Compound	Space group	Case	Functional	Remark	Result	experiment
Sn3Ge5	P-4m2	-1.5% biaxial strain in the (110) plane	PET-MAD-S 1.6 (machine-learned potential)	without LO-TO splitting	highest Γ-point phonon frequency 256 cm-1	-
Zn6In2N	Fm-3m, no. 225	-	AM05	doubtful: the k-mesh, or the interpolation on it, may be too coarse	density of electronic states g(E) within roughly 0.2 eV on either side of the Fermi level 0.232 states/eV per atom	-
Cs2KAg3C6	C2/m, no. 12	-	mBEEF	-	volume 29.1 Å³ per atom	-
TaTi4C5	I4/m, no. 87	-	PBEsol	-	resistivity ρ at 300 K 13.8 micro-ohm cm	-
Sr3Sc4O9	R-3m	-	PBEsol	-	incompressibility 128 GPa	-
HfZr2VN4	Pmmm	-	PBEsol	-	formation enthalpy -1.71 eV per atom	-
Y3AgAuIn	I4/mmm	-	SOGGA	-	formation enthalpy -0.58 eV per atom	-
MgTaCo2	P4/mmm, no. 123	-	HISS	-	calculated band-gap energy 0.00 eV	-
VRhSb	F-43m, no. 216	pressure: 7.5 GPa	TM	-	density of electronic states g(E) within roughly 0.2 eV on either side of the Fermi level 0.778 states/eV per atom; ⟨v_F⟩ 1.841 10⁵ m/s; spin polarisation in the vicinity of the Fermi level 99.87 %; maximum spin magnetic moment on a single atom 1.075 μB	-
brownmillerite Sr2In2O5	Ima2	+2% uniaxial strain along [001], other dimensions held	PBEsol	without LO-TO splitting	highest Γ-point phonon frequency 640 cm-1	-
BaSrCa2O4	Cmmm	-	rigid-ion Morse (force field)	doubtful: the cell and its end members may not have kept one structure	ΔH_mix relative to BaSr3O4 (Cmmm) and BaCa3O4 (Cmmm) 58.42 meV per atom	-
KAlS2	C2	-	PET-MAD-S 1.6 (machine-learned potential)	-	volume 30.3 Å³ per atom	-
RbAuS2O8	P-1, no. 2	-	r2SCAN	-	a 4.222 Å; unit-cell edge length c 8.891 Å; crystal density 4.428 g/cc; mean distance to the closest neighbouring atom 1.650 Å; S–neighbour distance averaged over the 4 closest atoms 1.490 Å	a = 4.236, b = 4.975, c = 8.89 Å (single crystal, single-crystal diffraction, on the paper's own axes)
PbGeTe4	I422	-0.5% biaxial strain in the (001) plane	HSE06	-	calculated band-gap energy 0.00 eV	-
Ta2RuV2N5	P3m1, no. 156	-	PBEsol	-	volume 9.7 Å³ per atom	-
chalcopyrite copper gallium selenide	I-42d, no. 122	-	CHGNet 0.3.0+D3(BJ) (machine-learned potential)	without LO-TO splitting	highest Γ-point phonon frequency 199 cm-1	highest zone-centre phonon 257 cm⁻¹ (polarised infrared reflectivity)
Ag4Mg2InGa	P4/mmm, no. 123	-	r2SCAN+SOC	-	formation enthalpy -0.14 eV per atom	-
In3Al2P3As2	Imm2, no. 44	(001) in-plane biaxial strain of -2%	PET-MAD-S 1.6 (machine-learned potential)	-	volume 24.0 Å³ per atom	-
Cd3Sn3Se5Te	P3m1, no. 156	cell parameters taken from Cd3Zn3Se5Te	r2SCAN	-	mean distance to the closest neighbouring atom 2.669 Å; mean distance between the tin site and the 4 closest atoms 2.802 Å	-
Ca8LiPd3	P422	-	MACE-MPA-0 (machine-learned potential)	-	polycrystalline shear modulus in the Voigt-Reuss-Hill approximation 14.08 GPa; polycrystalline Young's modulus (Hill) 36.21 GPa; elastic stiffness constant C11 51.20 GPa; elastic stiffness constant C12 19.98 GPa; elastic stiffness constant C13 17.87 GPa; elastic stiffness constant C33 41.73 GPa	-
SrGa2P2	P63/mmc, no. 194	-	PET-OMAD-S (machine-learned potential)	-	polycrystalline shear modulus in the Voigt-Reuss-Hill approximation 45.10 GPa; polycrystalline Young's modulus (Hill) 108.0 GPa; elastic stiffness constant C11 120.3 GPa; elastic stiffness constant C12 32.49 GPa; elastic stiffness constant C13 26.66 GPa; elastic stiffness constant C33 121.8 GPa	-
SrLaZnNbO6	P1, no. 1	-	HSE06	doubtful; without LO-TO splitting	highest Γ-point phonon frequency 786 cm-1	-
VTiSn2C4	P3m1, no. 156	cell parameters taken from HfTiSn2C4	PET-OMat-S (machine-learned potential)	-	lowest optical-branch frequency at the BZ center (negative for an imaginary mode) 54.85 cm-1	-
HfTi3CN3	Pm-3m, no. 221	-	PBEsol	-	formation enthalpy -1.72 eV per atom	-
GaAl3AsP2Sb	Cm	-	r2SCAN	-	m_e* 0.22 m₀	-
Li2BaSrP2	P-3m1, no. 164	-	r2SCAN	-	formation enthalpy -1.13 eV per atom	-
Mg3Ga2O6	R3m, no. 160	(0001) in-plane biaxial strain of -1.6%	PBEsol	-	lowest optical-branch frequency at the BZ center (negative for an imaginary mode) 59.84 cm-1; average high-frequency dielectric constant 3.601; isotropically averaged refractive index n(λ → ∞) 1.898; optical anisotropy Δn (n_e − n_o) -0.046	-
NaAlSi	P-6m2, no. 187	-	GAM	-	density of electronic states g(E) within roughly 0.2 eV on either side of the Fermi level 0.174 states/eV per atom; ⟨v_F⟩ 3.876 10⁵ m/s	-
Sc3Os2Au	P4/mmm, no. 123	-	r2SCAN	-	a 3.274 Å; unit-cell edge length c 9.684 Å; crystal density 11.40 g/cc; mean distance to the closest neighbouring atom 2.779 Å; Os–neighbour distance averaged over the 8 closest atoms 2.777 Å	-
SrCaS2	R-3m	+3% biaxial strain in the (10-10) plane	GLLB-SC	-	calculated band-gap energy 4.80 eV	-
half-Heusler ErPdBi	-	-	PET-OMat-S (machine-learned potential)	-	lowest optical-branch frequency at the BZ center (negative for an imaginary mode) 112.0 cm-1	-
Zn5Se4Te	Imm2, no. 44	-	PBEsol	-	incompressibility 61 GPa	-